DFT results

tetragonal Mn3FeIr2 (I41md) by r2SCAN => cell volume per atom 13.4 Å^3/atom
trigonal TiVF6 (P312) by r2SCAN+U => energy of antiparallel relative to parallel spins with identical cell and atomic positions 16.0 meV per magnetic atom, Δ(E_AFM − E_FM) per +1% volumetric strain -0.65 meV per magnetic atom, volume change on going from antiparallel to parallel spin order -0.18 %, local moment size ratio m_FM/m_AFM 1.09
orthorhombic strontia (Imm2) by r2SCAN => formation energy from the elements -2.77 eV atom⁻¹ [experiment: SrO (Fm-3m): formation enthalpy = -592 kJ/mol, or -3.068 eV/atom (298 K, Kubaschewski thermochemical tables)]
alpha-dimagnesium tricarbide by HSEsol => calculated E_g 2.38 eV